Task: estimate the PBEsol result for Cu<sub>3</sub>Mg<sub>2</sub>O<sub>5</sub> in I-4m2.
Answer: volume 11.4 Å³ per atom

Q: What does PBE give for Ni<sub>6</sub>Nb<sub>7</sub> mu phase (+2% biaxial strain in the (0001) plane)?
A: The volume is 14.9 Å³ per atom.

Q: What does PET-OMat-S (machine-learned potential) give for ordered Ta<sub>0.5</sub>Nb<sub>0.5</sub>Cl<sub>4</sub> in P422?
A: The volume is 32.7 Å³ per atom.

Task: estimate the revPBE result for GaInO<sub>3</sub> in R32.
Answer: volume 12.0 Å³ per atom
Experiment gives GaInO3 (P63/mmc) a volume of 11.42 Å³/atom (diffraction).